DFT results

formula & symmetry & case & method & remark & result & experiment \\
\hline
C40 TaSi2 & P6422 & (0001) surface, 4.4 Å film & PBEsol & - & electron work function 4.41 eV & TaSi2 (P6222): work function 4.71 eV (298 K) \\
WSiC2 & P3m1 & neutral Si-on-W antisite (site 1 of 2), 32-atom cell & PBEsol & - & average outward displacement of the defect's nearest neighbors -0.222 Å; maximum change in position of a host atom 0.268 Å & - \\
Cu2InAlO4 & P-1 & Ge substituting for Al, 1 in 4 & MACE-MPA-0+D3(BJ) (machine-learned potential) & - & substitutional energy 3.63 eV & - \\
NiAgSrAs₂ & I4̄m2, #119 & neutral As vacancy, biaxially strained by +2% in the (001) plane, cell of 25 atoms & PBEsol & - & electronic density of states near the Fermi level (within about 0.4 eV) 0.508 states/eV per atom & - \\
Li3N & P6/mmm & Se substituting for N, under +1% of biaxial strain in the (0001) plane, 1 in 8 & MACE-MPA-0 (machine-learned potential) & - & substitutional energy -0.91 eV & - \\
ordered Mg₀.₆Zn₀.₄O & Immm, #71 & substitutional Ga impurity at the Zn site, site fraction 1/10 & PBE & - & substitutional energy 0.95 eV & - \\
Pt₂RhIrO₈ & Immm, #71 & - & PBE & - & formation energy from the elements -0.61 eV per atom & - \\
In₄Ba & - & slab model of the (100) surface, about 7 Å thick, with aluminum in place of the outermost indium & r2SCAN+rVV10 & - & calculated electronic band gap 0.00 eV & - \\
W₂Ta & Fmmm, #69 & (001)-oriented surface, t_film = 20.3 Å & PET-OMat-S (machine-learned potential) & - & γ_surf 3.20 J m⁻² & - \\
TaWS2Se2 & P3m1 & - & r2SCAN+D3(BJ) & - & electronic density of states near the Fermi level (within about 0.4 eV) 0.347 states/eV per atom & - \\
hafnon (HfSiO₄) & - & - & PBEsol & - & direction-averaged optical dielectric constant 3.969; long-wavelength index of refraction (isotropic average) 1.992; optical anisotropy Δn (n_e − n_o) 0.058 & HfSiO4 (phase not stated): electronic permittivity 3.8 \\
KNaTe & Pnma & neutral Te vacancy, 24-atom cell, from the pure elements & vdW-DF-cx & doubtful: it includes the strain energy of another functional's geometry & formation energy 3.75 eV & - \\
TaNb4N5 & P-6m2 & neutral Ta vacancy, 40-atom cell, from the pure elements & r2SCAN+rVV10 & - & formation energy 4.12 eV & - \\
ordered ZnIn₀.₅Al₁.₅O₄ & Cm, #8 & substitutional Cu impurity at the Zn site (site 2 of 2), site fraction 1/4 & HSE06 & doubtful & calculated largest gap near E_F 2.567 eV & - \\
Zn₂PBr & P3m1, #156 & free-standing 2D crystal, number of layers: 3 & PET-MAD-S 1.6+D3(BJ) (machine-learned potential) & - & energy of cleavage 0.32 J m⁻² & - \\
ordered Ga₀.₈₇₅Al₀.₁₂₅P₀.₃₇₅As₀.₆₂₅ & Pm, #6 & - & PET-MAD-S 1.6 (machine-learned potential) & - & volume per atom 21.8 A^3/atom & - \\
fcc Mg & - & - & r2SCAN & - & cell parameter a 4.488 Å; density ρ 1.786 g/cm^3; mean nearest-neighbor separation 3.173 Å; shortest nearest-neighbor distance 3.173 Å & Mg (hex, P63/mmc): density 1.74 g/cm³ \\
Al₂GaN₂As & P2₁, #4 & (100)-oriented surface, t_film = 10.3 Å & PBE & - & VBM depth below vacuum 5.37 eV & - \\
SnGe₂SeTe₂ & Cm, #8 & (010)-oriented surface, t_film = 4.2 Å & r2SCAN & - & VBM depth below vacuum 4.59 eV & - \\
Cu₂Ru₄Ta₃Ti₃ & P3̄m1, #164 & neutral Ru vacancy (8-fold site), relative to the pure elements, supercell of 36 atoms & PBE & - & formation energy 2.33 eV & - \\
orthorhombic PtSi & - & neutral Si vacancy, Pt-rich chemical potentials, 32 atoms per supercell, biaxial ε_∥ = -2% in (001) & PBEsol & - & formation energy -0.91 eV & - \\
RbCl & R3̄m, #166 & +1% biaxial strain in the (111) plane & PBE & - & cell parameter a 5.713 Å; c-axis lattice parameter 6.824 Å & - \\
MoHfAs₄ & Cm, #8 & - & PET-OMAD-S (machine-learned potential) & - & wavenumber of the lowest-lying optical phonon at the Brillouin zone centre (negative if imaginary) 115.2 cm⁻¹ & - \\
ordered W₀.₇₅Mo₀.₂₅STe & Pm, #6 & - & LDA & doubtful & electronic density of states near the Fermi level (within about 0.4 eV) 0.291 states/eV per atom & - \\
β-ZrSi & Cmcm & (010) surface, 19.9 Å film & WC & - & electronic density of states near the Fermi level (within about 0.2 eV) 0.582 states/eV per atom & - \\
vacancy-ordered double perovskite SnCs₂I₆ & - & (111)-oriented surface, t_film = 13.9 Å & PBE & - & VBM depth below vacuum 5.72 eV & SnCs2I6 (Fm-3m): ionisation energy 5.94 eV (powder, 300 K, UPS) \\
Co₃Ge₂ & P6̄m2, #187 & (112̄0)-oriented surface, t_film = 7.9 Å & SevenNet-0 (machine-learned potential) & - & γ_surf 1.20 J m⁻² & - \\
SnZnAsP & Cc, #9 & (010)-oriented surface, t_film = 12.2 Å & r2SCAN+rVV10 & - & VBM depth below vacuum 5.22 eV & - \\
AgZr₂ & I4/mmm, #139 & (001)-oriented surface, t_film = 6.1 Å & PBE & - & electronic density of states near the Fermi level (within about 0.2 eV) 1.935 states/eV per atom & - \\
NaLiCu2O4 & P-1 & - & r2SCAN+D3(BJ)-ATM & - & v_L (polycrystal) 5.675 km s⁻¹; polycrystalline shear wave velocity 3.183 km s⁻¹; elastic Debye temperature θ_D 486.4 K & - \\
WTaS₄ & P6̄m2, #187 & substitutional Fe impurity at the W site, site fraction 1/4 & PBE+D3(BJ) & - & cell parameter a 3.228 Å; c-axis lattice parameter 11.90 Å; average distance from the dopant site to its 6 nearest neighbors 2.338 Å; ΔV_atom/V_atom -1.060 % & - \\
RuLaBa₂O₆ & R3̄, #148 & substitutional Ir impurity at the Ru site, 25% Ir substitution & PBE & doubtful & net μ_spin per cell 11 μ_B & - \\